Computed values

Crystal & Space group & Case & Theory & Remark & Result & experiment \\
\hline
AgIn$_3$Ir$_2$Y$_3$ & P31m & Zn incorporated on the Ir sublattice, substituted fraction x = 1/6 & r2SCAN & - & electronic DOS in a window of about ±0.4 eV centered on the Fermi energy 0.541 states/eV per atom & - \\
Ta3Mo & P4/nmm & neutral Ta vacancy (next to 4 Mo and 10 Ta), 32-atom cell & PBEsol & - & electronic DOS in a window of about ±0.4 eV centered on the Fermi energy 1.092 states/eV per atom & - \\
CuGe$_4$Pt$_3$Y$_2$ & C222 & Ni incorporated on the Pt sublattice (4-fold site), substituted fraction x = 1/9 & BEEF-vdW & doubtful: it relaxed to a cell whose proportions differ from the given one's by over 8% & electronic DOS in a window of about ±0.4 eV centered on the Fermi energy 0.478 states/eV per atom & - \\
Pd$_2$Rh & I4/mmm & Ru incorporated on the Rh sublattice, substituted fraction x = 1/9 & SevenNet-0 (machine-learned potential) & - & substitution energy 0.21 eV & - \\
AgCu$_4$Hf$_4$Pd$_3$ & I4mm & - & r2SCAN & - & electronic DOS in a window of about ±0.4 eV centered on the Fermi energy 0.382 states/eV per atom; Hill shear modulus 56.20 GPa; Hill-averaged Young's modulus 150.7 GPa; maximum zone-centre phonon frequency ω$_{max}$ of the modelled cell 185.2 1/cm; enthalpy of mixing ΔH$_{mix}$ from the P4/mmm end members HfPdCu and HfAgCu -16.55 meV atom⁻¹; Poisson's ratio (Voigt–Reuss–Hill average) 0.341 & - \\
Fe$_2$Ni$_5$ & C2/c & - & HSE12s & - & magnetization M 1.57 μB/atom & - \\
Cs2K2CdP2 & R-3m & (11-20) surface, 8.6 Å film & r2SCAN & - & ionisation energy 2.64 eV & - \\
chalcopyrite lithium gallium telluride & I$\bar{4}$2d & - & HSE06@PBE & - & computed energy gap 2.39 eV & band gap 2.41 eV \\
Al$_2$Cu$_2$SeTe$_3$ & C2 & I incorporated on the Te sublattice (site 1 of 2), 8.33% I doping & r2SCAN & - & computed largest spacing between adjacent energy levels near the Fermi level 1.280 eV; computed energy of the lowest unoccupied state relative to the highest occupied state 0.000 eV & - \\
Au$_5$CoInSn & Pm & - & HSE06 & - & electronic DOS in a window of about ±0.4 eV centered on the Fermi energy 0.260 states/eV per atom; spin polarization near E$_F$ -4.65 %; highest spin magnetic moment among all atomic sites 1.996 μ_B & - \\
Mg$_2$SSe$_4$Zn$_3$ & Cm & - & r2SCAN & - & hole effective mass m$_h$* harmonically averaged over directions 0.444 m0 & - \\
lanthanum disulfide (100) surface & Pnma & film thickness 8.0 Å & MACE-MPA-0 (machine-learned potential) & - & E$_{surf}$ 0.44 J/m^2 & - \\
Sc2PtSn & P4/mmm & (110) surface, 6.9 Å film & PBEsol & - & computed energy gap 0.00 eV & - \\
Al$_2$Co$_3$Cu (110) surface & P4mm & film thickness 3.9 Å & PBEsol & - & electronic DOS in a window of about ±0.2 eV centered on the Fermi energy 0.808 states/eV per atom; highest spin magnetic moment among all atomic sites 1.518 μ_B & - \\
Cu$_8$Ti$_7$W & Amm2 & neutral Ti-site vacancy (site 5 of 5), pure-element reservoirs, 32-atom supercell & r²SCAN+SOC & doubtful: it includes the strain energy of another functional's geometry & defect formation enthalpy ΔH$_f$ 2.81 eV & - \\
HfPdSi (010) surface & P2$_1$/m & film thickness 5.8 Å & HSE06 & - & electronic DOS in a window of about ±0.2 eV centered on the Fermi energy 0.385 states/eV per atom & - \\
CdCl$_6$CrTl & P312 & - & EV93 & - & highest spin magnetic moment among all atomic sites 2.898 μ_B & - \\
BCa$_2$Rh$_6$ & Fm$\bar{3}$m & neutral Rh-on-Ca antisite defect, pure-element reservoirs, 36-atom supercell & r2SCAN & - & defect formation enthalpy ΔH$_f$ 1.23 eV & - \\
Al$_2$Cl$_8$V & C2/c & neutral Cl-on-vanadium antisite defect, 44-atom supercell & M06-SX & - & computed largest spacing between adjacent energy levels near the Fermi level 1.239 eV; computed energy of the lowest unoccupied state relative to the highest occupied state 0.482 eV; net spin magnetization integrated over the cell 8 μ_B; highest spin magnetic moment among all atomic sites 2.707 μ_B & - \\
CrS$_5$SeTa$_2$ & Cm & - & rVV10 & - & cell volume per atom 19.8 Å3/atom & - \\
La$_2$PtSi$_2$ & C2/m & - & PBEsol & - & computed energy gap 0.00 eV & - \\
Se$_8$V$_9$ & P1 & - & PBEsol & - & electronic DOS in a window of about ±0.4 eV centered on the Fermi energy 0.643 states/eV per atom & - \\
Ba2Pt3PdZn4 & P-4m2 & neutral Zn-on-Pt antisite (4-fold site), 30-atom cell, from the pure elements & SevenNet-l3i5 (machine-learned potential) & - & defect formation enthalpy ΔH$_f$ 0.75 eV & - \\
CGaMo$_2$ MAX phase & P6$_3$/mmc & Br incorporated on the C sublattice, substituted fraction x = 1/8 & SevenNet-l3i5 (machine-learned potential) & - & substitution energy 3.88 eV & - \\
NbO$_5$V & P4/nmm & neutral interstitial vanadium, 28-atom supercell & PBEsol+U & - & net spin magnetization integrated over the cell 5 μ_B; highest spin magnetic moment among all atomic sites 2.244 μ_B & - \\
germanium telluride (001) surface & P4/m & film thickness 9.9 Å & LDA & - & ionisation energy 5.16 eV & - \\
TiNi2Cu & Pmmn & (100) surface, 8.3 Å film & PET-OMat-S (machine-learned potential) & - & E$_{surf}$ 1.94 J/m^2 & - \\
IrRuScTa & F$\bar{4}$3m & neutral Ta-site vacancy, 32-atom supercell & OFR2 & - & electronic DOS in a window of about ±0.4 eV centered on the Fermi energy 0.657 states/eV per atom & - \\
InPd$_3$Sn$_2$ & C2/m & Ga incorporated on the In sublattice, substituted fraction x = 1/6 & HSE06 & - & substitution energy -0.04 eV & - \\
HgLaRh$_4$ & F$\bar{4}$3m & - & PBEsol+SOC & doubtful: it includes the strain energy of another functional's geometry & formation energy -0.26 eV atom⁻¹ & - \\
Y3In3Ga2N8 & Pm & neutral In vacancy (site 3 of 3), 32-atom cell & r²SCAN+D3(BJ) & - & net spin magnetization integrated over the cell 3 μ_B; highest spin magnetic moment among all atomic sites 0.736 μ_B & - \\
Co2NiCu3Al6 & P1 & Mg substituting for Cu (site 2 of 3), 1 in 9 & HSE12 & doubtful & net spin magnetization integrated over the cell 7.591 μ_B & - \\